Within r2SCAN+rVV10, Na6LiSe3Cl in P63mc is found to have a ΔEf of -1.38 eV/atom.
Be4Cr3O13 in P-43m, No. 215 was studied in r2SCAN+U, where its ΔEf equals -2.02 eV/atom.
LaOsIrSi in Cmcm, No. 63 was studied in r2SCAN, where its ΔEf equals -0.77 eV/atom.
Within r2SCAN, Ba2TiO4 in Ama2 is found to have a ΔEf of -3.23 eV/atom. Measurements on Ba2TiO4 (P21/c) find a formation enthalpy of -2243 kJ/mol, or -3.321 eV per atom.